Formula & Space group & Functional & Bulk modulus B0 [GPa] & observed \\
\hline
B2 TiOs & - & AM05 & 273 & - \\
hexagonal LaLuO3 (lanthanum lutetium oxide) & P-6m2 & PET-OMat-S (machine-learned potential) & 104 & - \\
trigonal Al1 H1 Si1 Sr1 & P3m1 & GGA-PBEsol & 55 & - \\
rhombohedral Al4C3 & R-3m & GGA-PBEsol & 165 & bulk modulus 233 GPa \\
K4Li4Te3S & I4mm & PET-OMAD-S (machine-learned potential) & 19 & - \\
zinc-blende CdSe & - & GGA-PBEsol & 52 & CdSe (wurtzite, P63mc): bulk modulus 53 GPa \\
scheelite-type BaMoO4 & - & PET-OMAD-S (machine-learned potential) & 60 & bulk modulus 56 GPa (scheelite, high-pressure synchrotron powder X-ray diffraction) \\
tetragonal TiRuPtSi2 (titanium ruthenium platinum silicide) & I-4m2 & GGA-PBEsol & 200 & - \\
Nb2CAs MAX phase & - & PET-OMAD-S (machine-learned potential) & 205 & bulk modulus 224 GPa (295 K, synchrotron X-ray diffraction in a diamond anvil cell to 41 GPa) \\
ZnCdTe2 & P-4m2 & GGA-PBEsol & 46 & - \\
Al3NP2 & Imm2 & GGA-PBEsol & 110 & - \\
Mg3Sb2 & C2/m & GGA-PBEsol & 45 & Mg3Sb2 (trigonal CaAl2Si2-type, P-3m1): bulk modulus 38 GPa (300 K, equation of state fit to powder XRD) \\